DFT results

1. tetragonal Nb<sub>2</sub>TiMo (space group P4/mmm): r2SCAN volume 17 Å³/atom
2. MgAu2Ga (space group Fm-3m): PET-OMat-S (machine-learned potential) volume 18 Å³/atom; vs experiment: MgAu2Ga (P63/mmc): volume = 17.91 Å³/atom (297 K, diffraction)
3. ZnSe (space group P42/mnm): PBEsol volume 24 Å³/atom; vs experiment: ZnSe (F-43m): volume = 22.76 Å³/atom (diffraction)
4. trigonal Cu<sub>4</sub>Ga<sub>3</sub>Sn<sub>3</sub> (space group P3m1): r2SCAN volume 18 Å³/atom
5. tetragonal VMnAl<sub>2</sub> (space group P4/mmm), biaxially strained by +3% in the (001) plane: LDA volume 13 Å³/atom
6. monoclinic Ta<sub>5</sub>Al (space group C2/m), at 9 gigapascals: r²SCAN+SOC volume 17 Å³/atom
7. monoclinic TiNiAl<sub>6</sub> (space group C2/m), C2/m ordering, 83% unlike pairs: PBEsol volume 15 Å³/atom
8. monoclinic HfScCu<sub>2</sub>Si<sub>2</sub> (space group P2<sub>1</sub>/m), biaxially strained by +2.4% in the (100) plane: PBEsol volume 16 Å³/atom
9. tetragonal Ag<sub>3</sub>NbO<sub>4</sub> (space group I-42m): r2SCAN volume 16 Å³/atom
10. CSe2 (space group Pnma): r²SCAN+rVV10 volume 29 Å³/atom
11. monoclinic ordered ZrS<sub>1.5</sub>Se<sub>0.5</sub> (space group C2/m): r²SCAN+D3(BJ) volume 24 Å³/atom
12. tetragonal Na<sub>2</sub>ZnSiTe<sub>4</sub> (space group I-4): PET-OMat-S+D3(BJ) (machine-learned potential) volume 31 Å³/atom
13. orthorhombic Sr<sub>2</sub>Au<sub>3</sub>Ag<sub>4</sub> (space group Fmmm), ε_[001] = +1.5%, uniaxial: r2SCAN volume 22 Å³/atom
14. trigonal BaSrRu<sub>2</sub>O<sub>6</sub> (space group P3m1): SevenNet-0 (machine-learned potential) volume 15 Å³/atom
15. trigonal CsMoTeO<sub>6</sub> (space group P312): r2SCAN volume 18 Å³/atom
16. trigonal ordered GaSe<sub>0.625</sub>S<sub>0.375</sub> (space group P3m1): MACE-MPA-0+D3(BJ) (machine-learned potential) volume 24 Å³/atom